We ran PBE on tetragonal TiVO4 (100) in I-4m2 (5.6 Å thick film) and found that its work function Φ is 4.61 eV.
We ran r2SCAN on orthorhombic PtNiAl2 (100) in Pmn21 (4.1 Å thick film) and found that its work function Φ is 4.80 eV.
We ran r2SCAN on neutral indium on the tantalum site (InTa) in wolframite InTaO4 in P2/c (24-atom supercell, referenced to the pure elements) (remark: doubtful: it includes the strain energy of another functional's geometry) and found that its formation energy is 9.71 eV.
We ran PBEsol on tetragonal ThOSe (100) in P4/nmm (8.0 Å thick film) and found that its electron affinity χ is 2.89 eV.
When a cerium substitutional on silicon (CeSi) (6-fold site) in rhombohedral GeSi2N4 in R3m (1 of 8 replaced) is calculated with r2SCAN, the calculated widest gap in the density of states around EF is 1.711 eV and the calculated ε(lowest unoccupied) − ε(highest occupied) is 1.711 eV.
When tetragonal SrTiO3 in I4/mcm is calculated with SevenNet-0+D3(BJ) (machine-learned potential), the atomic volume is 12.0 Å^3/atom. In experiments on it, the volume is 11.84 Å³/atom (diffraction).
We ran HSE06 on Ce substituting for In in InScO3 in R3c (1 in 8) and found that its calculated widest gap in the density of states around EF is 3.081 eV, its calculated ε(lowest unoccupied) − ε(highest occupied) is 1.047 eV, its net magnetic moment of the simulation cell (spin only) is 1 Bohr magnetons and its maximum spin magnetic moment on a single atom is 0.911 Bohr magnetons.
We ran r2SCAN+D4 on monoclinic As4P3I3 in Cm and found that its DOS within ~0.2 eV of EF is 0.319 states/eV per atom.
When the (110) surface of zinc-blende InSb in F-43m (7.0 Å film) is calculated with PBE, the surface energy γ is 0.38 J/m^2.
When hexagonal NiFe (11-20) in P-6m2 (7.4 Å thick film) is calculated with LDA (remark: doubtful: it includes the strain energy of another functional's geometry), the surface energy γ is 3.02 J/m^2.
When a freestanding sheet of monoclinic ordered GeAs0.5P0.5 in Cm (2-layer stack) is calculated with revPBE+D3(BJ) (remark: doubtful), the ionisation energy is 4.64 eV.
We ran PBE on In2PSb in P3m1 (remark: doubtful: the k-mesh, or the interpolation on it, may be too coarse) and found that its GH is 21.63 GPa, its isotropic Young's modulus in the Voigt–Reuss–Hill (VRH) scheme is 55.86 GPa, its elastic stiffness coefficient c11 is 74.08 GPa, its elastic stiffness coefficient c12 is 33.41 GPa, its νH is 0.291 and its longitudinal sound speed in the polycrystalline material is 3.804 km/s.
When Co5Ag2 in C2/m is calculated with LDA, the DOS within ~0.4 eV of EF is 1.043 states/eV per atom, the near-EF spin polarization is -63.67 % and the maximum spin magnetic moment on a single atom is 1.667 Bohr magnetons.
We ran HSE06@PBE on a freestanding sheet of rhombohedral ordered GaTe0.5Se0.5 in R3m (layer count 1) (remark: doubtful) and found that its ionisation energy is 5.80 eV.
When a neutral Ge vacancy (8-fold site) in MoGeSi in Pmn21 (24-atom cell) is calculated with PBE, the mean outward NN displacement Δr around the defect is -0.066 Å and the largest host-atom relaxation distance is 0.188 Å.
We ran PET-OMAD-S (machine-learned potential) on In2GaAs3 in P3m1 and found that its enthalpy of formation is -0.21 eV atom⁻¹.